DFT results

orthorhombic Al1 Ga1 Sb2 [Pmm2, no. 25] by DFT-LDA (remark: doubtful: it includes the strain energy of another functional's geometry) → formation energy from the elements -0.1 eV atom⁻¹
hexagonal Ga1 La1 Pd1 [P-6m2, no. 187] by PET-OMAD-S (machine-learned potential) (remark: doubtful: it relaxed to a cell whose proportions differ from the given one's by over 8%) → formation energy from the elements -0.8 eV atom⁻¹
rhombohedral Ga1 In1 Mg1 Se4 [R3m, no. 160] by GGA-PBEsol → formation energy from the elements -0.6 eV atom⁻¹
InAlPBi [P3m1] by RPA@r2SCAN → formation energy from the elements -0.1 eV atom⁻¹
hexagonal Ni1 Se2 [P63/mmc, no. 194] by optB86b-vdW (remark: doubtful: it includes the strain energy of another functional's geometry) → formation energy from the elements -0.1 eV atom⁻¹ [experiment: Ni1 Se2 (Pa-3): formation enthalpy = -26 kcal/mol, or -0.376 eV/atom (298 K)]
trigonal In4 P1 [P-3m1, no. 164] by PET-MAD-S 1.6 (machine-learned potential) → formation energy from the elements 0.0 eV atom⁻¹
orthorhombic As2 Hf1 Ti2 Zr1 [Cmcm, no. 63] by vdW-DF-cx (remark: doubtful: it includes the strain energy of another functional's geometry) → formation energy from the elements -1.0 eV atom⁻¹
Sc2SbSe [R-3m] by WC (remark: doubtful: it includes the strain energy of another functional's geometry) → formation energy from the elements -1.3 eV atom⁻¹
CuGa2SbS2 [I-4m2] by SCAN (remark: doubtful: it includes the strain energy of another functional's geometry) → formation energy from the elements -0.4 eV atom⁻¹
monoclinic Ba1 In4 Sb2 [C2/m, no. 12] by HSE (remark: doubtful: it includes the strain energy of another functional's geometry) → formation energy from the elements -0.3 eV atom⁻¹
D022-TiNi3 by TM (remark: doubtful: it includes the strain energy of another functional's geometry) → formation energy from the elements -0.4 eV atom⁻¹ [experiment: TiNi3 (P63/mmc): formation enthalpy = -169 kJ/mol, or -0.437 eV per atom (by direct synthesis calorimetry)]
VCu2 [Cmcm] by GGA-PBEsol → formation energy from the elements 0.2 eV atom⁻¹
tetragonal Ga2 Mn2 Yb1 [I4/mmm, no. 139] by MS-B86bl (remark: not the ground state) → formation energy from the elements -0.2 eV atom⁻¹
CdHgSn2S4 [I-42m] by GGA-PBEsol → formation energy from the elements -0.2 eV atom⁻¹
orthorhombic Mn1 S1 Sc2 [Cmcm, no. 63] by PET-OMat-S (machine-learned potential) (remark: doubtful: it relaxed to a cell whose proportions differ from the given one's by over 8%) → formation energy from the elements -0.9 eV atom⁻¹
Cd2Zn3S4Te [R3m] by r²SCAN → formation energy from the elements -0.8 eV atom⁻¹
monoclinic Al2 As3 Ga2 N1 [Cm, no. 8] by GGA-PBEsol → formation energy from the elements -0.4 eV atom⁻¹
CsLiTeSe [P3m1] by GGA-PBEsol → formation energy from the elements -0.7 eV atom⁻¹
tetragonal Ca2 O4 Rh1 [I4/mmm, no. 139] by HSE (remark: doubtful: it includes the strain energy of another functional's geometry) → formation energy from the elements -2.0 eV atom⁻¹
trigonal As1 B2 In2 Sb3 [P3m1, no. 156] by r2SCAN+rVV10 → formation energy from the elements 0.3 eV atom⁻¹
perovskite CdTiO3 [Pnma, no. 62] by r²SCAN → formation energy from the elements -2.6 eV atom⁻¹ [experiment: CdTiO3 (α): formation enthalpy = -294.42 kcal/mol (298 K)]
C6H22Br4N2Sn [P-1] by rVV10 → formation energy from the elements -0.4 eV atom⁻¹
tetragonal Bi1 Pd6 Te2 [I4mm, no. 107] by DFT-LDA (remark: doubtful: it includes the strain energy of another functional's geometry) → formation energy from the elements -0.3 eV atom⁻¹
trigonal C1 Ge3 Sn2 [P3m1, no. 156] by GGA-PBEsol → formation energy from the elements 0.4 eV atom⁻¹
tetragonal Mn3 Nb1 Pd12 [P4/mmm, no. 123] by r²SCAN → formation energy from the elements -0.4 eV atom⁻¹
orthorhombic Ag1 Ga1 O4 Zn2 [Ama2, no. 40] by GGA-PBEsol (remark: doubtful: it relaxed to a cell whose proportions differ from the given one's by over 8%) → formation energy from the elements -1.3 eV atom⁻¹
HfPtTe4 [C2/m] by HSE06+D3(BJ) (remark: doubtful: it includes the strain energy of another functional's geometry) → formation energy from the elements -0.6 eV atom⁻¹
orthorhombic Br1 Cl3 Cs2 I2 Sn1 [Aem2, no. 39] by DFT-LDA (remark: doubtful: it includes the strain energy of another functional's geometry) → formation energy from the elements -1.6 eV atom⁻¹
trigonal Au4 Ga3 P3 [P3m1, no. 156] by AM05 → formation energy from the elements 0.1 eV atom⁻¹
CdCrRh4Ga2 [P4/mmm] by HSE → formation energy from the elements -0.6 eV atom⁻¹
orthorhombic Ge1 O3 Ti1 [Amm2, no. 38] by MACE-MPA-0 (machine-learned potential) → formation energy from the elements -2.3 eV atom⁻¹
triclinic Se8 Ta1 Ti2 V1 [P-1, no. 2] by optB88-vdW (remark: doubtful: it includes the strain energy of another functional's geometry) → formation energy from the elements -1.0 eV atom⁻¹